Simulation summary

## Mo2 S7 Se1 W2 (space group #6), isolated sheet, 2 layers
PBE0@PBE results
remark: doubtful
electron affinity: 3.21 eV

## Cr1 Ge3 La1 (space group #194)
DFT (PBEsol) results
N(E) within ~0.4 eV of EF: 0.420 states/eV per atom
spin polarisation near the Fermi level: -12.36 %
highest spin moment of any atom: 1.476 μ_B
observed: ordered moment = 1.4 μB (hexagonal perovskite, for Cr, 5 K, neutron powder diffraction)

## Zr2Ti3N5 (space group R-3m)
r²SCAN+D3(BJ) results
N(E) within ~0.4 eV of EF: 0.368 states/eV per atom

## Al1 Au1 C2 N4 (space group #12), (010) surface plane, 4.8 Å film
DFT (PBE) results
electron affinity: 3.20 eV

## Br1 K1 O3 (space group #160)
HSE06@PBE results
calculated largest Eg near the Fermi energy: 5.022 eV
calculated energy gap between occupied and unoccupied states: 5.022 eV

## Pt1 Sn1 Te4 (space group #10), neutral tellurium vacancy defect (next to 2 Pt and 1 Sn), 24-atom cell
PBE+D3(BJ) results
average displacement of first-nearest-neighbor atoms away from the defect site: -0.117 Å
largest displacement of a host atom: 0.567 Å

## Zr₂InC MAX phase, (11-20) surface plane, 6.7 Å film
r²SCAN+rVV10 results
N(E) within ~0.2 eV of EF: 0.706 states/eV per atom

## IrCo3Ru2 (space group P-3m1), (10-10) surface, 9.1 Å film
DFT (PBEsol) results
calculated VBM–CBM gap: 0.00 eV

## Ge1 Pb1 Te2 Tl2 (space group #160)
PBE+D3(BJ) results
N(E) within ~0.2 eV of EF: 0.161 states/eV per atom

## cuprostibite (dicopper antimonide), tin dopant on an antimony site, 25% Sn
LAK results
N(E) within ~0.4 eV of EF: 0.290 states/eV per atom

## Al3 As3 Ca2 (space group #99), neutral calcium vacancy defect (next to 8 Al and 4 As), 32-atom cell, from the pure elements
DFT (PBEsol) results
formation energy E_f: 1.54 eV

## zinc-blende iron mononitride (space group #216)
WC results
calculated VBM–CBM gap: 0.00 eV

## CsCl-type SiRu (space group Pm-3m), Hf substituting for Si, 1 in 16
DFT (PBE) results
a: 2.957 Å
mean dopant-site bond length (CN = 8): 2.641 Å
relative change in volume per atom: 2.016 %

## arsenic triselenide (space group #166), isolated sheet, 1 layer
PBE+D3(BJ) results
cleavage energy Ecl: 0.43 J m-2

## Hf3CN2 (space group P21/m), neutral C interstitial, 24-atom cell, from the pure elements
LAK results
remark: doubtful: it includes the strain energy of another functional's geometry
formation energy E_f: 4.55 eV

## Ni1 Si2 Zr1 (space group #31), (100) surface plane, 9.7 Å film
DFT (PBEsol) results
electron work function: 4.13 eV

## GeSb2Te4 (space group R-3m), (10-11) surface, 11.0 Å film
DFT (PBE) results
N(E) within ~0.2 eV of EF: 0.496 states/eV per atom

## SiGe (space group P63mc), (10-10) surface, 6.8 Å film, hydrogen-capped
HSE06@PBE results
calculated VBM–CBM gap: 1.67 eV
observed: Si0.5Ge0.5 (alloy, amorphous): optical gap = 1.45 eV (film, hydrogenated a-Si,Ge:H, about 50 at.% Ge, glow discharge, Tauc plot)

## Hf3 S4 Se2 (space group #164), neutral hydrogen interstitial defect, 36-atom cell
AM05 results
calculated energy gap between occupied and unoccupied states: 0.000 eV

## Ga2TeSe, Sb substituting for Te in a sheet, under +0.5% of biaxial strain in its plane, 25% Sb
DFT-LDA results
calculated largest Eg near the Fermi energy: 0.618 eV
calculated energy gap between occupied and unoccupied states: 0.000 eV

## Mn2IrGe (space group F-43m), Sb substituting for Ge, 25% Sb
r2SCAN meta-GGA results
N(E) within ~0.4 eV of EF: 0.802 states/eV per atom
spin polarisation near the Fermi level: -38.18 %
cell spin magnetic moment: 28.08 μ_B
highest spin moment of any atom: 3.514 μ_B

## Cd1 Na2 Si1 (space group #216), (110) surface plane, 7.4 Å film
DFT (PBE) results
surface energy per unit area: 0.39 J m-2

## Co1 Ni1 Pt2 (space group #139)
r2SCAN meta-GGA results
N(E) within ~0.4 eV of EF: 0.939 states/eV per atom
spin polarisation near the Fermi level: -66.87 %
highest spin moment of any atom: 2.283 μ_B

## S4 Ta1 W1 (space group #187)
DFT-LDA results
N(E) within ~0.4 eV of EF: 0.332 states/eV per atom